We ran r²SCAN on V2InLuO8 (space group I-4, no. 82) (remark: without LO-TO splitting) and found that its highest optical phonon frequency at Γ is 836 1/cm. When In2AgAsS2 (space group I-4m2, no. 119) (at a pressure of 2 GPa) is calculated with LDA (remark: without LO-TO splitting), the highest optical phonon frequency at Γ is 311 1/cm. When chalcostibite CuSbS2 (space group Pnma) (-0.5% biaxial strain in the (001) plane) is calculated with PBEsol (remark: without LO-TO splitting), the highest optical phonon frequency at Γ is 346 1/cm. When CuSbS2 (orthorhombic chalcostibite, Pnma) is measured, the highest zone-centre phonon is 332 cm⁻¹ (film, Raman spectroscopy). When ZrSc2CaO6 (space group R3, no. 146) is calculated with r²SCAN (remark: without LO-TO splitting), the highest optical phonon frequency at Γ is 660 1/cm. When tetragonal barium titanium oxide (space group P4mm, no. 99) ((110) in-plane biaxial strain of -2.4%) is calculated with PBEsol (remark: without LO-TO splitting), the highest optical phonon frequency at Γ is 503 1/cm. Experiment gives unstrained BaTiO3 (P4mm) a highest zone-centre phonon of 515 cm⁻¹ (single crystal, Raman). When Pd2PtMg (space group P4/mmm, no. 123) ((001) in-plane biaxial strain of -1%) is calculated with HSE12s (remark: without LO-TO splitting), the highest optical phonon frequency at Γ is 253 1/cm. When Sc2RuIr (space group P4/mmm) is calculated with PBEsol (remark: without LO-TO splitting), the highest optical phonon frequency at Γ is 332 1/cm. We ran PBEsol on TiSiO4 (space group Cmmm) (remark: without LO-TO splitting) and found that its highest optical phonon frequency at Γ is 849 1/cm. When Na2Cs4PAs (space group P-6m2, no. 187) is calculated with HSE06 (remark: doubtful: it relaxed to a cell whose proportions differ from the given one's by over 8%; without LO-TO splitting), the highest optical phonon frequency at Γ is 168 1/cm. We ran PBEsol on wurtzite gallium(III) phosphide (at a pressure of 0.5 GPa) (remark: without LO-TO splitting) and found that its highest optical phonon frequency at Γ is 369 1/cm. When GaP (zinc blende, F-43m) at ambient pressure is measured, the highest zone-centre phonon is 367 cm⁻¹ (Raman spectroscopy). We ran r²SCAN on Cd2InTlF4Cl2 (space group I4mm, no. 107) (at a pressure of 2 GPa) (remark: without LO-TO splitting) and found that its highest optical phonon frequency at Γ is 436 1/cm. We ran PET-OMat-S (machine-learned potential) on Nb2TaSiC4 (space group P3m1, no. 156) (at a pressure of 4.5 GPa) (remark: without LO-TO splitting) and found that its highest optical phonon frequency at Γ is 708 1/cm. When AlRu2Si (space group Fm-3m, no. 225) (uniaxial strain ε = +0.5% along [110]) is calculated with HSE06 (remark: without LO-TO splitting), the highest optical phonon frequency at Γ is 364 1/cm. We ran HSE06 on PtK2Sb2 (space group Cmcm, no. 63) (remark: without LO-TO splitting) and found that its highest optical phonon frequency at Γ is 214 1/cm. When Mg2GeTe4 (space group I-42m) is calculated with PBEsol (remark: without LO-TO splitting), the highest optical phonon frequency at Γ is 245 1/cm. When Cu4AuHf (space group F-43m, no. 216) (+2% biaxial strain in (001), no Poisson relaxation) is calculated with PBEsol (remark: without LO-TO splitting), the highest optical phonon frequency at Γ is 320 1/cm. When Cd2Hg2ZnS5 (space group R3m) (-0.75% biaxial strain in the (0001) plane) is calculated with PET-OMAD-S (machine-learned potential) (remark: without LO-TO splitting), the highest optical phonon frequency at Γ is 324 1/cm. When D022 Ni3V is calculated with HSEsol (remark: without LO-TO splitting), the highest optical phonon frequency at Γ is 296 1/cm. We ran HSE06 on InSn3O (space group Pm-3m, no. 221) ((001) in-plane biaxial strain of -2%) (remark: without LO-TO splitting) and found that its highest optical phonon frequency at Γ is 99 1/cm. When AuS2Cl (space group C2221, no. 20) is calculated with BEEF-vdW (remark: without LO-TO splitting), the highest optical phonon frequency at Γ is 626 1/cm. We ran HSE06 on GaSn2CuO4 (space group C2/m, no. 12) (uniaxial strain ε = +1% along [001]) (remark: without LO-TO splitting) and found that its highest optical phonon frequency at Γ is 649 1/cm. When In2RuFeSc2 (space group Amm2, no. 38) (uniaxial strain ε = +1.2% along [100]) is calculated with MACE-MPA-0 (machine-learned potential) (remark: without LO-TO splitting), the highest optical phonon frequency at Γ is 238 1/cm. We ran r²SCAN on Al2In2AsP3 (space group P-4m2, no. 115) (remark: without LO-TO splitting) and found that its highest optical phonon frequency at Γ is 422 1/cm. When Al2GaN3 (space group P63mc, no. 186) is calculated with r²SCAN (remark: without LO-TO splitting), the highest optical phonon frequency at Γ is 865 1/cm.